r2SCAN+rVV10 gives BeMg₂N₂ [I4/mmm, tetragonal] a volume of 14.0 Å³/atom. r2SCAN predicts that half-Heusler IrSnTi (spin polarisation off) has a volume of 19.5 Å³/atom. PBE+U gives CrTaO4 [I41md] a volume of 11.2 Å³/atom. r2SCAN gives PdZn [P2₁3, cubic] (spin polarisation off) a volume of 14.4 Å³/atom. As measured, PdZn (P4/mmm) has a volume of 14.06 Å³/atom (diffraction). r2SCAN predicts that BaMg₂Sb₂ [P3̄m1, trigonal] has a volume of 32.6 Å³/atom. Experiment gives it a volume of 31.92 Å³/atom (diffraction). r2SCAN predicts that HfIrPd2 [P4/mmm] has a volume of 15.6 Å³/atom. HSE06 predicts that LiNaO₃Ti [C2/c, monoclinic] has a volume of 9.6 Å³/atom. r2SCAN+U gives Mn₂TiO₄ (manganese orthotitanate) [R3m, rhombohedral] a volume of 11.7 Å³/atom. Measurements on Mn2TiO4 (Fd-3m) find a volume of 11.67 Å³/atom (diffraction). r2SCAN gives GeMgSc [P4/nmm, tetragonal] a volume of 19.8 Å³/atom. HSE06 gives CuLi₂N [P3̄m1, trigonal] a volume of 10.7 Å³/atom. r2SCAN+rVV10 predicts that Cd3PCl3 [Pm-3m] has a volume of 22.8 Å³/atom. Experiment gives Cd3PCl3 (P-3m1) a volume of 25.71 Å³/atom (diffraction). PBEsol gives NaO₃Os [P2₁/m, monoclinic] a volume of 10.8 Å³/atom.